UPoO in P4/nmm, #129 / r²SCAN+rVV10 / net magnetization 0.67 μB/atom
Ag2AuSnSe4 in I-42m / r²SCAN+rVV10 / absorption cross section per unit volume of a small sphere in water from 400 to 700 nm 13 μm²/μm³ / absorption cross section per unit volume of a small sphere in water from 700 to 1350 nm 11 μm²/μm³
Sr3Ag9Zn2 in Immm / DFT-r2SCAN / ΔHf -0.19 eV/atom
Ir2Pt in P-3m1 / DFT-r2SCAN / absorption cross section per unit volume of a small sphere in water from 400 to 700 nm 8.0 μm²/μm³ / absorption cross section per unit volume of a small sphere in water from 700 to 1350 nm 1.5 μm²/μm³
Tl6SCl4 in P4/mnc / r²SCAN+rVV10 / shear modulus 10.4 GPa / Young's modulus E 27.1 GPa / ν 0.30 / volumetric mass density 7.34 g/cc / bulk modulus (K) 22.6 GPa / elastic anisotropy (universal index) 0.52
SrScIn2 in P4/mmm, #123 / DFT-r2SCAN / free-carrier plasma energy without interband screening 4.24 eV / unscreened plasma energy (minimum over polarisation directions) 3.74 eV / lowest plasmon excitation energy 11.42 eV / −ε′/ε″ (633 nm) 0.13 / solar absorptivity of the opaque material 43 % / light transmittance τv of a 10 nm layer 25 %
C19H20O4 in P1, #1 / r²SCAN+rVV10 shifted to the HSE06 gap / threshold energy for direct absorption of 1 per micrometer 5.01 eV / calculated onset–gap separation (E_onset − E_gap) 0.04 eV / threshold energy for direct absorption of 10 per micrometer 5.31 eV / α_dir(589 nm) 0.00 per μm / ideal solar cell efficiency η (thickness L = 0.5 μm, direct absorption) 0.0 %
MnCuAs in Pnma, #62 / DFT-HSE06 / calculated minimum direct band gap 0.64 eV
YAgGe2 in P21/m, #11 / DFT-r2SCAN / per-atom electron population of the occupied Ge(4p) states 3.0 / occupied Ge 4p band centre relative to EF -3.72 eV
C4H12CuN8 in P-1, #2 / DFT-HSE06 / magnitude of the largest Cu magnetic moment within atomic spheres 0.67 μB
CsNpO4 in P4/mmm, #123 / DFT-r2SCAN / m* of holes parallel to the (001) plane 3.1 m₀ / effective mass of holes in the c direction 1.4 m₀
La2Ni2Ag3 in C2/m, #12 / DFT-r2SCAN / elastic modulus c46 2.0 GPa
Sr2AuAl in P21/m / DFT-r2SCAN (remark: metallic, and in good metals electrons carry most of the heat) / bulk modulus divided by modulus of rigidity 2.70 / speed of longitudinal sound waves 3.16 km/s / shear wave velocity 1.57 km/s / mean sound velocity vm 1.77 km/s / Debye temperature 166 K / minimum lattice thermal conductivity κ_min 0.35 W/m·K
TlAcGeS4 in P21/m / r²SCAN+rVV10 / calculated minimum direct band gap 2.46 eV / bandgap calculated with spin–orbit coupling (SOC) 2.30 eV
RhBi2 in P-1 / r²SCAN+rVV10 / real part of the dielectric constant at a wavelength of 633 nm 3.5 / ε″(633 nm) 22
IrMoO6 in P21/c, #14 / DFT-HSE06 / calculated energy gap 0.00 eV
K3NaTl2I6 in C2/m, #12 / r²SCAN+rVV10 / first-neighbor distance r(Na–I) 3.30 Å / first-neighbor distance r(K–I) 3.45 Å / first-neighbor distance r(Tl–I) 3.47 Å
Sr3CoRhO6 in C2/c, #15 / r²SCAN+U / elastic modulus c44 55.9 GPa / elastic modulus c55 70.9 GPa / elastic modulus c66 36.5 GPa / elastic modulus c15 4.7 GPa / elastic modulus c25 -11.4 GPa / elastic modulus c35 -0.7 GPa
Ag2Cr2TiSe6 in P-31m, #162 / DFT-r2SCAN / ΔE_hull 15 meV per atom / cohesive energy of the solid 3.72 eV/atom / volumetric mass density 6.01 g/cc
Hf4GeSi in P4/mcc, #124 / DFT-r2SCAN / shear modulus 104 GPa / Young's modulus E 252 GPa / ν 0.21 / volumetric mass density 12 g/cc / bulk modulus (K) 144 GPa / elastic anisotropy (universal index) 0.10
trirutile-type Li2MoF6 in P42/mnm / r²SCAN+U / atomic volume 11.1 Å³/atom [expt.: volume 11.21 Å³/atom (diffraction)]
CaAg3In2 in C2/m, #12 / DFT-r2SCAN / first-neighbor distance r(Ag–In) 2.75 Å / first-neighbor distance r(Ag–Ag) 2.79 Å / first-neighbor distance r(Ca–Ag) 3.23 Å
SrAg3As2 in C2/m, #12 / DFT-r2SCAN / atomic volume 21.5 Å³/atom
Mg4Ir2GaSi in P-6m2, #187 / DFT-r2SCAN / absorption cross section per unit volume of a small sphere in water from 400 to 700 nm 16 μm²/μm³ / absorption cross section per unit volume of a small sphere in water from 700 to 1350 nm 5.8 μm²/μm³